Simulation summary

B1 lithium bromide | revPBE | volume 22 Å³/atom [experiment: volume = 20.81 Å³/atom (diffraction)]
rhombohedral Sb2Te3 in R-3m, on the r2SCAN+rVV10 structure | RPA | cohesive energy (E$_c$) 2.54 eV per atom [experiment: cohesive energy = 2.53 eV per atom (heats of formation)]